Simulation summary

| crystal | symmetry | case | method | remark | result | experiment |
|---|---|---|---|---|---|---|
| alpha-KrF2 | No. 139 | 0.5 GPa | HSE06+D3 | - | lattice constant a 4.182 Å; lattice constant c 6.536 Å; density 3.538 g/cm³; mean distance to the nearest neighbour 1.877 Å; shortest distance from Kr to its first shell of neighbours 1.877 Å; longest distance from Kr to its first shell of neighbours 1.877 Å | KrF2 (I4/mmm) at ambient pressure: a = 4.179, c = 6.489 Å (single crystal, 148 K, single-crystal X-ray diffraction); KrF2 (solid) at ambient pressure: density 3.3 g/cm³ |
| γ-SeO2 | - | - | rev-vdW-DF2 | - | mean electron effective mass 0.88 electron masses | - |
| Sr2HfPtO6 | C2/m | - | MACE-MPA-0 (machine-learned potential) | - | lowest optical phonon at the zone centre (negative if imaginary) 66.01 cm⁻¹ | - |
| Sn2Pt3S5Se5 | No. 156 | 4 GPa | HSE06+D3(BJ) | - | calculated smallest direct gap 1.388 eV | - |
| SrCu2NiF8 | No. 10 | - | MACE-MPA-0 (machine-learned potential) | not the ground state; doubtful | volume 13.6 Å³ per atom | - |
| Li4HF3 | No. 221 | - | HSE06 | - | volume 8.1 Å³ per atom | - |
| W2Pt2AlCu | P21/m | -3% biaxial strain in the (001) plane | SCAN | - | density of states within about 0.4 eV of the Fermi level 0.414 states/eV per atom | - |
| AuSnSb | No. 198 | +3% biaxial strain parallel to (001) | PBEsol | - | volume 25.0 Å³ per atom | - |
| InAl3NAs3 | Pmm2 | - | r2SCAN | - | calculated band gap 0.72 eV | - |
| SmAg2Ge2 | No. 139 | - | mTASK | - | density of states within about 0.2 eV of the Fermi level 1.314 states/eV per atom; spin polarisation near the Fermi level 81.53 %; largest spin moment on one atom 5.472 μB | - |
| Sc2IrCo | No. 123 | - | BLYP | - | density of states within about 0.2 eV of the Fermi level 0.379 states/eV per atom; mean Fermi velocity 4.985 10⁵ m/s; spin polarisation near the Fermi level 36.83 %; largest spin moment on one atom 0.414 μB | - |
| Fe5Pt2PdNi2 | P4/mmm | +2.4% biaxial strain in the (100) plane | BLYP | - | net magnetic moment 1.63 μB per atom | - |